First-principles data

When BaCaYNbO6 [F-43m] is calculated with PBE, the cell parameter a is 8.425 Å, the mass density is 5.056 g/cm³ and the average nearest-neighbour interatomic distance is 2.214 Å.

When WZrS2Te2 [Pm] (uniaxial strain ε = +1.6% along [010]) is calculated with PBE+D3(BJ), the cell parameter a is 6.143 Å, the unit-cell parameter b is 3.457 Å, the lattice parameter c is 13.44 Å, the mass density is 6.964 g/cm³, the average nearest-neighbour interatomic distance is 2.586 Å and the shortest Zr nearest-neighbour distance is 2.478 Å.

We ran PBEsol on Ba2SrTi3O9 [Cmm2] (-1.2% biaxial strain in the (010) plane) and found that its cell parameter a is 5.510 Å, its unit-cell parameter b is 16.83 Å, its lattice parameter c is 3.950 Å, its mass density is 5.893 g/cm³, its average nearest-neighbour interatomic distance is 2.086 Å and its shortest O nearest-neighbour distance is 1.875 Å.

When TiTaMo2 [Imm2] (+2% (100) biaxial strain) is calculated with PBEsol, the cell parameter a is 3.108 Å, the unit-cell parameter b is 4.528 Å, the lattice parameter c is 9.273 Å, the mass density is 10.71 g/cm³, the average nearest-neighbour interatomic distance is 2.710 Å and the shortest Mo nearest-neighbour distance is 2.671 Å.

When BaSrZr2O6 [Fm-3m] is calculated with LDA, the cell parameter a is 8.253 Å, the mass density is 5.949 g/cm³, the average nearest-neighbour interatomic distance is 2.234 Å, the shortest Ba nearest-neighbour distance is 2.918 Å and the first-shell Ba bond distance (max.) is 2.918 Å.

We ran PBEsol on Si6Ge3CSn2 [P1] and found that its cell parameter a is 6.696 Å, its unit-cell parameter b is 6.699 Å, its lattice parameter c is 6.721 Å, its mass density is 4.289 g/cm³, its average nearest-neighbour interatomic distance is 2.221 Å and its shortest C nearest-neighbour distance is 1.944 Å.

We ran PBE on Mn3O4 [I41/amd] (uniaxial strain ε = -1.5% along [001]) (remark: not the ground state) and found that its cell parameter a is 5.850 Å, its lattice parameter c is 9.470 Å, its mass density is 4.689 g/cm³, its average nearest-neighbour interatomic distance is 1.967 Å, its shortest O nearest-neighbour distance is 1.956 Å and its first-shell O bond distance (max.) is 2.033 Å. Measurements on unstrained Mn3O4 (I41/amd) find a density of 4.83 g/cm³. Measurements on unstrained Mn3O4 (tetragonal, I41/amd) find a = 5.75, c = 9.42 Å.

We ran PBEsol on ZrWN2 [P4/mmm] (at 3 GPa) and found that its cell parameter a is 3.113 Å, its lattice parameter c is 4.400 Å, its mass density is 11.80 g/cm³, its average nearest-neighbour interatomic distance is 2.200 Å, its shortest W nearest-neighbour distance is 2.200 Å and its first-shell W bond distance (max.) is 2.201 Å.

When Nb3VC3Si [P3m1] (uniaxial strain ε = -3% along [1-100]) is calculated with r2SCAN, the cell parameter a is 3.071 Å, the lattice parameter c is 22.80 Å, the mass density is 6.894 g/cm³, the average nearest-neighbour interatomic distance is 2.196 Å, the shortest C nearest-neighbour distance is 2.009 Å and the first-shell C bond distance (max.) is 2.248 Å.

When ordered Ge0.75Si0.25 [P63mc] is calculated with PBEsol, the cell parameter a is 3.966 Å, the lattice parameter c is 13.01 Å, the mass density is 4.610 g/cm³, the average nearest-neighbour interatomic distance is 2.426 Å, the shortest Si nearest-neighbour distance is 2.420 Å and the first-shell Si bond distance (max.) is 2.422 Å.

We ran PBE on erniggliite (Tl2As2SnS6) and found that its cell parameter a is 6.766 Å, its lattice parameter c is 7.494 Å, its mass density is 4.861 g/cm³, its average nearest-neighbour interatomic distance is 2.480 Å, its shortest Tl nearest-neighbour distance is 3.216 Å and its first-shell Tl bond distance (max.) is 3.578 Å. Measurements on it find a = 6.706 Å (single crystal, 293 K, single-crystal X-ray diffraction) and a density of 5.24 g/cm³ (erniggliite, X-ray density).

When Mn2Ag4GaSi [R-3m] is calculated with PBE, the cell parameter a is 4.530 Å, the lattice parameter c is 22.17 Å, the mass density is 8.084 g/cm³ and the average nearest-neighbour interatomic distance is 2.761 Å.

We ran PBEsol on HfCoIr2Si4 [Pm] (+1.5% (001) biaxial strain) and found that its cell parameter a is 5.573 Å, its unit-cell parameter b is 3.727 Å, its lattice parameter c is 5.666 Å, its mass density is 10.57 g/cm³, its average nearest-neighbour interatomic distance is 2.364 Å and its shortest Co nearest-neighbour distance is 2.230 Å.

We ran PBE on FeNi2 [Cmmm] and found that its cell parameter a is 3.538 Å, its unit-cell parameter b is 10.69 Å, its lattice parameter c is 3.552 Å, its mass density is 8.568 g/cm³, its average nearest-neighbour interatomic distance is 2.501 Å and its shortest interatomic distance involving Ni is 2.497 Å. Experiment gives FeNi2 (awaruite, Pm-3m) a density of 8.1 g/cm³ (natural mineral, specific gravity, minor Co, S and SiO2).

When In2NSb [P-4m2] (at 3 GPa) is calculated with r2SCAN, the cell parameter a is 3.913 Å, the lattice parameter c is 6.032 Å, the mass density is 6.571 g/cm³, the average nearest-neighbour interatomic distance is 2.361 Å and the mean distance d_avg of the 4 nearest atoms from the N site is 2.225 Å.

When Nd2Co2In [Pbam] is calculated with PBE, the cell parameter a is 7.279 Å, the unit-cell parameter b is 7.331 Å and the lattice parameter c is 4.074 Å.

We ran PBEsol on CsPbI2Br [Pmmm] (Pmmm initial structure) and found that its cell parameter a is 4.537 Å, its unit-cell parameter b is 5.820 Å, its lattice parameter c is 8.293 Å, its mass density is 5.109 g/cm³, its average nearest-neighbour interatomic distance is 3.277 Å and its shortest interatomic distance involving Pb is 2.910 Å.

When Mo5CrN6 [C2/m] (-3% (001) biaxial strain) is calculated with PBEsol, the cell parameter a is 14.16 Å, the unit-cell parameter b is 2.727 Å, the lattice parameter c is 5.660 Å, the mass density is 9.356 g/cm³, the average nearest-neighbour interatomic distance is 2.084 Å and the shortest Mo nearest-neighbour distance is 2.080 Å.

We ran r2SCAN on Li4GeCO6 [C2] (at 16 GPa) and found that its cell parameter a is 9.123 Å, its unit-cell parameter b is 5.138 Å, its lattice parameter c is 5.219 Å, its mass density is 3.493 g/cm³, its average nearest-neighbour interatomic distance is 1.598 Å and its shortest O nearest-neighbour distance is 1.251 Å.

When 21R-SiC [R3m] (uniaxial strain ε = -0.75% along [0001]) is calculated with PBE, the cell parameter a is 3.097 Å, the lattice parameter c is 52.74 Å, the mass density is 3.191 g/cm³, the average nearest-neighbour interatomic distance is 1.889 Å, the shortest C nearest-neighbour distance is 1.888 Å and the first-shell C bond distance (max.) is 1.895 Å. Experimentally, unstrained SiC (21R, R3m) has a = 3.08, c = 52.89 Å. Experimentally, unstrained SiC (phase not stated) has a density of 3.2 g/cm³ (fiber).

We ran PBEsol on Sr3Co2O5Cl2 [I4/mmm] and found that its cell parameter a is 3.801 Å, its lattice parameter c is 24.14 Å, its mass density is 5.063 g/cm³, its average nearest-neighbour interatomic distance is 2.228 Å, its shortest Co nearest-neighbour distance is 1.825 Å and its first-shell Co bond distance (max.) is 1.917 Å. In the lab, it shows a = 3.891, c = 23.875 Å (diffraction).

We ran PBEsol on KMgP [P4/nmm] (-3% (110) biaxial strain) and found that its cell parameter a is 4.385 Å, its lattice parameter c is 7.298 Å, its mass density is 2.236 g/cm³, its average nearest-neighbour interatomic distance is 2.818 Å, its shortest Mg nearest-neighbour distance is 2.601 Å and its first-shell Mg bond distance (max.) is 2.601 Å. As measured, unstrained KMgP (P4/nmm) has a = 4.446, c = 7.544 Å.

We ran PBE on AlBNP [P3m1] (+2% biaxial strain in the (0001) plane) and found that its cell parameter a is 3.237 Å, its lattice parameter c is 5.301 Å, its mass density is 2.858 g/cm³, its average nearest-neighbour interatomic distance is 1.791 Å, its shortest P nearest-neighbour distance is 2.013 Å and its first-shell P bond distance (max.) is 2.013 Å.

When Ta2Nb2CuAgAl10 [I4/mmm] is calculated with PBE, the cell parameter a is 5.482 Å, the lattice parameter c is 17.29 Å, the mass density is 6.321 g/cm³, the average nearest-neighbour interatomic distance is 2.729 Å, the shortest Nb nearest-neighbour distance is 2.741 Å and the first-shell Nb bond distance (max.) is 2.954 Å.

We ran PBEsol on ordered Hg0.5Zn0.5Se0.25S0.25Te0.5 [P3m1] (uniaxial strain ε = -3% along [0001]) and found that its cell parameter a is 4.306 Å, its lattice parameter c is 13.53 Å, its mass density is 6.864 g/cm³, its average nearest-neighbour interatomic distance is 2.489 Å, its shortest Se nearest-neighbour distance is 2.418 Å and its first-shell Se bond distance (max.) is 2.646 Å.

When NiCuIn [P3m1] is calculated with PBEsol, the cell parameter a is 4.256 Å, the lattice parameter c is 5.278 Å, the mass density is 9.507 g/cm³ and the average nearest-neighbour interatomic distance is 2.573 Å.

We ran PBE on ordered PbHf0.5Zr0.5O3 [R3m] (-1.2% (11-20) biaxial strain) and found that its cell parameter a is 5.867 Å, its lattice parameter c is 14.55 Å, its mass density is 8.868 g/cm³, its average nearest-neighbour interatomic distance is 2.120 Å, its shortest Zr nearest-neighbour distance is 2.038 Å and its first-shell Zr bond distance (max.) is 2.194 Å.

We ran r2SCAN on CoNi3SiGe3 [Pm] and found that its cell parameter a is 5.231 Å, its unit-cell parameter b is 3.371 Å, its lattice parameter c is 5.820 Å, its mass density is 7.784 g/cm³, its average nearest-neighbour interatomic distance is 2.303 Å and its angle between the a and c axes of the conventional cell is 90.20 deg.

When NbOS [Cmmm] (at 9 GPa) is calculated with PBE, the cell parameter a is 6.657 Å, the unit-cell parameter b is 8.473 Å, the lattice parameter c is 3.161 Å, the mass density is 5.251 g/cm³, the average nearest-neighbour interatomic distance is 2.160 Å and the shortest O nearest-neighbour distance is 2.026 Å.

We ran PBE on elpasolite Cs2LiYCl6 (at 3 GPa) and found that its cell parameter a is 10.22 Å, its mass density is 3.577 g/cm³, its average nearest-neighbour interatomic distance is 2.737 Å, its shortest Li nearest-neighbour distance is 2.506 Å, its first-shell Li bond distance (max.) is 2.506 Å and its ΔV/V is -10.77 %. In the lab, Cs2LiYCl6 (Fm-3m) at ambient pressure shows a density of 3.31 g/cm³. In the lab, Cs2LiYCl6 (elpasolite (cubic K2NaAlF6 type), Fm-3m) at ambient pressure shows a = 10.479 Å (powder X-ray diffraction).

When MoN [P63/mmc] (-0.8% biaxial strain in the (0001) plane) is calculated with r2SCAN, the cell parameter a is 2.823 Å, the lattice parameter c is 11.44 Å, the mass density is 9.247 g/cm³, the average nearest-neighbour interatomic distance is 2.150 Å, the shortest Mo nearest-neighbour distance is 2.130 Å and the first-shell Mo bond distance (max.) is 2.208 Å. In the lab, unstrained MoN (hexagonal) shows a density of 9.2 g/cm³ (298 K).

We ran PBEsol on TiBiFe2O6 [R3] (at 3 GPa) (remark: not the ground state) and found that its cell parameter a is 5.271 Å, its lattice parameter c is 14.03 Å, its mass density is 6.858 g/cm³, its average nearest-neighbour interatomic distance is 1.971 Å, its shortest Fe nearest-neighbour distance is 1.939 Å and its first-shell Fe bond distance (max.) is 2.158 Å.